According to DFT-r2SCAN, the (111) surface of Ca4Ag3Zn (Pmm2) has a surface energy σ of 0.7 J m-2.
According to DFT-HSE06, SiS (Cmc21) has a calculated E$_g$ of 0.8 eV.
According to DFT-r2SCAN, the MgPdAl(1 0 1) surface (Imma, #74) has a work function φ of 3.4 eV.
According to r2SCAN+rVV10, the Ti$_3$Cr$_2$Ge$_3$(10-10) surface (P6$_3$/mcm, #193) (no spin) has a work function φ of 5.0 eV.
According to DFT-r2SCAN, ZrCuGe$_2$ (P4/nmm, #129) has a B$_0$ of 126 GPa.
At the DFT-r2SCAN level, a neutral nitrogen monovacancy in In$_2$Ti$_5$N$_3$ (R-3m, #166) (N-rich) shows an energy of formation of 3.7 eV.
According to DFT-r2SCAN, a neutral N vacancy in Zr6Ni2N (C2/m) has a vacancy-induced change in total magnetic moment of 0.00 Bohr magnetons.
Experiment gives SrAl2O4 (P21) an optical gap of 6.5 eV (onset of fundamental absorption in VUV spectra). According to DFT-HSE06, SrAl$_2$O$_4$ (C2, #5) has a calculated smallest direct gap of 6.12 eV.